Simulation summary

We ran HSEsol on monoclinic indium germanate and found that its atomic volume is 13 Å³ per atom. When In2Ge2O7 (C2/m) is measured, the volume is 12.54 Å³/atom (diffraction). When Cs2GeTe4 (Pnma) is calculated with DFT (r2SCAN), the atomic volume is 42 Å³ per atom.